- Mn2Ge2Se3Te in #6, -2.4% uniaxial strain along [100]: rev-vdW-DF2 longest distance from Se to its first shell of neighbours 3.030 Å, mean transverse strain 0.600 %
- Zn2Sn2C3 in #160, on the lattice of Zn2Ge2C3: DFT-PBEsol density of states within about 0.2 eV of the Fermi level 0.154 states/eV per atom
- SbBNAs in #160: PBE+D3(BJ) volume 17 Å³ per atom
- GeSSe, isolated sheet, -2.4% uniaxial strain in its plane, at right angles to a shortest lattice vector: CHGNet 0.3.0 (machine-learned potential) energy relative to the unstrained cell 2.391 meV/atom, uniaxial stress, positive in tension -0.845 N/m
- PbLa2SnO6 in #146: DFT-PBE (remark: doubtful) mean electron effective mass 1.54 electron masses
- TiNb in Cmmm: optB86b-vdW density of states within about 0.2 eV of the Fermi level 1.692 states/eV per atom, mean Fermi velocity 3.655 10⁵ m/s
- Ir2CoNi5Si8 in Pm: MACE-MPA-0 (machine-learned potential) volume 13 Å³ per atom
- GeBi4Te7 in #164: LDA (VWN) calculated smallest direct gap 0.359 eV [measured: band gap = 0.17 eV (layered, alternating Bi2Te3 quintuple and GeBi2Te4 septuple layers, PbBi4Te7 type, single crystal, 23 K, ARPES)]
- GaVCGe in P3m1, at 3 GPa: DFT (LDA) (remark: doubtful) largest spin moment on one atom 0.789 μB
- In2Ga2AlP5 in #22: DFT-PBEsol (remark: doubtful: it relaxed to a cell whose proportions differ from the given one's by over 8%) volume 22 Å³ per atom
- NaSbO3 in #221: DFT-r2SCAN bulk modulus 181 GPa
- ZnV2O6 in #5, +0.5% uniaxial strain along [001]: DFT-PBE calculated smallest direct gap 2.575 eV [measured: unstrained ZnV2O6 (C2/m): smallest direct gap = 2.6 eV (powder, diffuse reflectance)]
- Mg3SeTe2 in #44, +1.5% biaxial strain in the (010) plane: CHGNet 0.3.0 (machine-learned potential) energy relative to the unstrained cell 1.605 meV/atom, mean in-plane stress, positive in tension 0.559 GPa
- TiPtSi2 in #47, -2.4% uniaxial strain along [010]: DFT-PBEsol density of states within about 0.4 eV of the Fermi level 0.550 states/eV per atom, energy relative to the unstrained cell 0.658 meV/atom, uniaxial stress, positive in tension -0.515 GPa
- BiRuFe2O6 in R3: DFT-PBE volume 12 Å³ per atom
- BaRhAgAs2 in I-4m2, -1.5% biaxial strain in the (001) plane: DFT-PBEsol volume 22 Å³ per atom
- Mn2STe in #160: DFT-PBE net magnetic moment 2.4 μB per atom
- SrPbZr2O6 in #121: HSEsol calculated band gap 4.5 eV
- Hg2STe in P3m1: PET-OMat-S (machine-learned potential) lowest optical phonon at the zone centre (negative if imaginary) 18.40 cm⁻¹
- cubic perovskite SrZrO3: DFT-PBEsol density 5.354 g/cm³, mean distance to the nearest neighbour 2.235 Å, lattice constant a 4.128 Å, mean distance from the Zr site to its 6 nearest neighbours 2.064 Å [measured: density = 5.48 g/cm³ (cubic perovskite, pycnometry), a = 4.154 Å (cubic perovskite)]
- ScYN2 in #123: DFT-PBEsol density 5.232 g/cm³, mean distance to the nearest neighbour 2.337 Å, lattice constant a 3.315 Å, lattice constant c 4.675 Å, mean distance from the Sc site to its 6 nearest neighbours 2.342 Å
- FeCo3 in P4/mmm: EAM (force field) volume 11 Å³ per atom
- WO2 in #136, on the lattice of PbO2: DFT-PBEsol lowest optical phonon at the zone centre (negative if imaginary) -381.6 cm⁻¹
- TaNb2AsO10 in #6: MS2 (remark: doubtful: it includes the strain energy of another functional's geometry) formation energy -2.2 eV per atom